Hf2SSe5Zr in Cm, 2D sheet, thickness 1 layer by r2SCAN+D3(BJ) → computed band gap 1.0 eV
CaH2O2, F substituting for O in a sheet, 12.5% F by HSE06@PBE (remark: doubtful) → electron affinity χ 1.5 eV
Fe-Pd compound FePd in R-3m, (11-20) slab, film thickness 8.2 Å by DFT (PBE) → magnetic moment 1.6 Bohr magnetons per atom
rock-salt YbS in Fm-3m by revTPSS → cell volume per atom 22 Å^3/atom; vs measured: volume 22.87 Å³/atom (diffraction)
Ru2GaBi in P21 by PET-OMat-S (machine-learned potential) → Hill shear modulus 40.52 GPa, polycrystalline Young's modulus (Hill) 110.7 GPa, ν_VRH 0.365, longitudinal sound speed in the polycrystalline material 4.043 km/s, transverse wave speed c_T in a polycrystalline solid 1.862 km/s, Debye characteristic temperature from elastic data 242.5 K
ordered Hf0.8Ti0.2S2 in P-1, neutral vacancy on the sulfur sublattice (site 2 of 5), cell size N_atoms = 30 by PBE+D3(BJ) (remark: doubtful) → net spin magnetisation per cell 0.453 μ_B, largest local magnetic moment (spin contribution) 0.155 μ_B
6R-S2Ta, 2D sheet, 4L by PBE+D3(BJ) → density of states N(E) averaged over approximately E_F ± 0.2 eV 0.568 states/eV per atom
L21 AlRu2Ti, (110) slab, film thickness 4.3 Å by DFT-LDA → workfunction 4.9 eV
Zr2CN in R-3m, (11-20) surface, 9.8 Å film by DFT (PBEsol) → surface formation energy 3.3 J m-2
tantalum nitride (TaN), (10-10)-oriented film, thickness ≈ 8 Å by DFT (PBEsol) → density of states N(E) averaged over approximately E_F ± 0.2 eV 0.375 states/eV per atom
Zn3CdSe2STe in Pmm2 by PET-MAD-S 1.6 (machine-learned potential) → cell volume per atom 25 Å^3/atom
TaWN2 in Pmn21 by DFT (PBEsol) → a 3.057 Å, lattice parameter b 5.143 Å, c-axis lattice parameter 6.184 Å, crystallographic density D_x 13.42 g/cm³, mean distance to the closest neighbouring atom 1.972 Å, min. internuclear distance 1.932 Å
Ir-Rh-Al compound IrRhAl4 in I4/mmm by DFT (PBE) → a 6.053 Å, c-axis lattice parameter 5.630 Å
platinum palladium silicide (PtPdSi) in F-43m, neutral vacancy on the platinum sublattice, cell size N_atoms = 24 by DFT (PBE) → average outward movement of the atoms coordinating the defect site 0.024 Å, displacement d_max of the most displaced host atom 0.058 Å
Ag3Ca3PSb2 in P-6 by PET-OMat-S (machine-learned potential) → ΔE_f -0.7 eV/atom
Y-Pt-Cu compound YPtCu4 in F-43m by DFT-LDA → density of states N(E) averaged over approximately E_F ± 0.4 eV 0.482 states/eV per atom
ordered Sc0.5In0.5N in P4/mmm by DFT (PBE) → effective mass of electrons 0.09 m0
TaNbN in P31m, O substituting for N (site 1 of 2), 1 in 9 by r2SCAN meta-GGA → a 5.297 Å, c-axis lattice parameter 4.972 Å, average distance from the dopant site to its 6 nearest neighbors 2.199 Å, ΔV_atom/V_atom 0.179 %
tantalum tungsten silicide (Ta2WSi6) in C222 by PW91 → density of states N(E) averaged over approximately E_F ± 0.2 eV 0.283 states/eV per atom
Ge3Si2Sn in Imm2 by HSE06@PBE → computed E_g (direct) 1.133 eV
bismuth selenide (Bi3Se4) in R-3m by r2SCAN meta-GGA (remark: doubtful: it includes the strain energy of another functional's geometry) → ΔE_f -0.3 eV/atom; vs measured: formation enthalpy -204.5 kJ/mol (powder, 298 K, EMF of concentration cells)
calcium lead sulfide (CaPbS2) in R-3m, copper-on-calcium substitution, site fraction 1/7 by MACE-MPA-0 (machine-learned potential) → ΔE_sub 4.5 eV
K2La2Zr3SnO12 in I4mm by DFT (PBE) → ΔE_f -2.9 eV/atom
titanium platinum silicide (TiPtSi2) in Pmn21 by RPBE → density of states N(E) averaged over approximately E_F ± 0.2 eV 0.424 states/eV per atom
shandite-type Co3Pb2S2 by r2SCAN+rVV10 → density of states N(E) averaged over approximately E_F ± 0.4 eV 0.398 states/eV per atom, spin polarization around the Fermi energy -50.77 %, largest local magnetic moment (spin contribution) 1.366 μ_B
TiPdSi2 in P21/m, (010) surface, 7.1 Å film by DFT (PBE) → workfunction 4.5 eV
ordered TaAs0.5P0.5 in Imm2, (010) slab, film thickness 3.4 Å by DFT-LDA → electron affinity χ 5.0 eV
GaAl3P3As in Cm, neutral Al vacancy (next to 2 As and 2 P), under -1% of biaxial strain in the (001) plane (on the ordered crystal's own axes), 32-atom cell, from the pure elements by PW91 (remark: doubtful: it includes the strain energy of another functional's geometry) → formation energy E_f 4.1 eV
Ta3NbS8 in C2/m, P substituting for S (site 3 of 4), 6.25% P by PBE+D3(BJ) → density of states N(E) averaged over approximately E_F ± 0.4 eV 0.443 states/eV per atom
indium aluminum carbide (InAl3C3) in P-6m2, tin-on-indium substitution, site fraction 1/4 by DFT (PBEsol) → ΔE_sub -0.1 eV
ordered CdSe0.25Te0.75 in Cm, (010) slab, film thickness 11.5 Å by r2SCAN+D3(BJ) (remark: doubtful: it includes the strain energy of another functional's geometry) → surface formation energy 0.3 J m-2
AgGaSeTe in P3m1, (11-20) surface, 7.7 Å film by DFT (PBEsol) (remark: doubtful: the cells may differ in a second way, such as a distortion that only some of them made, so their differences needn't come from the stated change) → surface formation energy -0.2 J m-2